Q: What does r2SCAN+D3(BJ) give for trigonal ZrTe₂O₆ (P3̄m1)?
A: The mean atomic volume is 16.9 Å³ per atom.

Task: estimate the r2SCAN result for rhombohedral CaLi₄P₂ (R3̄m).
Answer: harmonic average of the effective mass of holes over crystal directions 0.448 mₑ and median ħω of optical transitions 4.585 eV

Task: estimate the MACE-MPA-0 (machine-learned potential) result for monoclinic Hf₃TiP₄ (P2/c).
Answer: bulk elastic modulus 129 GPa

Q: What does HSEsol give for hcp Al (P6₃/mmc) (+5.4% shear, axes [0001] and [112̄0])?
A: The electronic DOS in a window of about ±0.2 eV centered on the Fermi energy is 0.357 states/eV per atom and the average vF is 16.14 10⁵ m/s.

Task: estimate the r2SCAN result for rhombohedral CsNa₂Bi (R3̄m).
Answer: electron band mass 0.08 mₑ

Task: estimate the PET-OMAD-S (machine-learned potential) result for CaPdSn4 (Cmcm).
Answer: mean atomic volume 24.2 Å³ per atom

Q: What does PET-MAD-S 1.6 (machine-learned potential) give for ZrNb6Au (Amm2) (remark: without LO-TO splitting)?
A: The highest optical phonon frequency at Γ is 224 cm^-1.

Task: estimate the LDA result for orthorhombic CrAg₅ (Cmmm) (↑↑ spin arrangement).
Answer: electronic DOS in a window of about ±0.4 eV centered on the Fermi energy 0.427 states/eV per atom, spin polarization P close to the Fermi level 3.75 % and largest single-site spin moment (m_max) 3.634 μB

When CS14 (R-3m) at ambient pressure is measured, the volume is 25.30 Å³/atom (diffraction).
Task: estimate the PET-OMat-S+D3(BJ) (machine-learned potential) result for rhombohedral CS₁₄ (R3̄m) (pressurized to 1.5 GPa).
Answer: mean atomic volume 22.6 Å³ per atom

Task: estimate the HSE06 result for rhombohedral Ta₃Ru₂ (R3̄m) (lattice parameters set to Mo₃Ru₂ values).
Answer: electronic DOS in a window of about ±0.2 eV centered on the Fermi energy 0.939 states/eV per atom

Q: What does MACE-MPA-0 (machine-learned potential) give for MgCd3Hf4N8 (C2)?
A: The mean atomic volume is 15.4 Å³ per atom.

Task: estimate the LDA (VWN) result for β-MoGe₂.
Answer: electronic DOS in a window of about ±0.2 eV centered on the Fermi energy 0.249 states/eV per atom and average vF 3.870 10⁵ m/s

Task: estimate the SevenNet-0 (machine-learned potential) result for AgMnSi (P4/nmm).
Answer: minimum optical phonon frequency ω_min at the Γ point (imaginary modes negative) 57.74 cm^-1

Q: What does LDA give for monoclinic Ba₂SnTe₃ (C2/c) (pressurized to 3 GPa)?
A: The mean atomic volume is 35.2 Å³ per atom.

Task: estimate the MACE-MPA-0 (machine-learned potential) result for Ti5Pb (Cmmm) (remark: doubtful: it relaxed to a cell whose proportions differ from the given one's by over 8%).
Answer: mean atomic volume 18.3 Å³ per atom

Task: estimate the r2SCAN result for monoclinic Au₂GeSe₃ (Cc).
Answer: D_calc 7.539 g/cm^3, mean nearest-neighbour (NN) spacing 2.405 Å, a 6.994 Å, cell parameter along the b axis 13.09 Å, lattice parameter c 6.799 Å and cell angle beta (conventional cell) 95.48 deg

Q: What does PBEsol+DMFT give for rhombohedral Co₄Ag₃ (R3̄m) (under uniaxial strain of -0.75% in the [112̄0] direction)?
A: The highest long-lived on-site d-electron moment in the paramagnetic (PM) phase is 1.176 μB, the largest instantaneous d-shell magnetic moment is 1.744 μB and the quasi-particle mass in units of the bare band mass is 3.282.

Task: estimate the HSE03 result for orthorhombic CdHgZn₃Se₅ (Imm2).
Answer: calculated bandgap energy 1.28 eV

Task: estimate the PET-OMat-S (machine-learned potential) result for Ir2RhAl4 (R-3m).
Answer: minimum optical phonon frequency ω_min at the Γ point (imaginary modes negative) 93.13 cm^-1

Task: estimate the PBEsol result for Ba2MnP2O8 (C2/m) (-1.6% biaxial strain in the (001) plane) (remark: doubtful).
Answer: harmonic average of the effective mass of holes over crystal directions 1.889 mₑ

Q: What does PBEsol give for tetragonal MnFe₂Cd (P4/mmm)?
A: The D_calc is 8.453 g/cm^3, the mean nearest-neighbour (NN) spacing is 2.626 Å, the a is 3.714 Å, the lattice parameter c is 3.974 Å and the mean Cd-site bond distance (CN = 12) is 2.688 Å.

Task: estimate the HSE06 result for monoclinic CaLaCuAsP (Cm).
Answer: calculated bandgap energy 0.61 eV

Q: What does r2SCAN give for hexagonal ZrWN₂ (P6̄) (-1% isotropic strain within the (0001) plane)?
A: The mean atomic volume is 11.6 Å³ per atom.

Q: What does LDA+U give for C4Cl3CoO4Ge (R3) (on the lattice of C4Cl3CoO4Sn)?
A: The calculated bandgap energy is 3.20 eV.

Q: What does r2SCAN-L give for tetragonal Nb₂Mn₃Al (P4/mmm)?
A: The magnetization M is 0.71 Bohr magnetons per atom.

Task: estimate the r2SCAN result for rhombohedral VWZr₂C₄ (R3̄m) (lattice parameters set to VWTi₂C₄ values).
Answer: mean nearest-neighbour (NN) spacing 2.113 Å and mean Zr-site bond distance (CN = 6) 2.212 Å

Q: What does PBEsol give for Pd2Ni2In2BiSb (Pm)?
A: The calculated bandgap energy is 0.00 eV.

Q: What does LDA give for Ti4Ru (I4/m) (remark: doubtful: it includes the strain energy of another functional's geometry)?
A: The enthalpy of formation is -0.32 eV atom⁻¹.

Q: What does MS0 give for rhombohedral Ca₂AuO₂Cl (R3̄m) (+1% isotropic strain within the (0001) plane)?
A: The calculated bandgap energy is 3.10 eV.

Q: What does r2SCAN give for trigonal In₅GaSb₅As (P3m1) (-0.75% isotropic strain within the (0001) plane)?
A: The strain perpendicular to the (0001) plane is 0.414 %.

Q: What does revTPSS give for orthorhombic SiI₃At (Pmn2₁) (pressurized to 2 GPa)?
A: The electron band mass is 0.68 mₑ.

Task: estimate the DD-RSH-CAM result for C8H4N2 (P21/c).
Answer: calculated minimum direct band gap 5.945 eV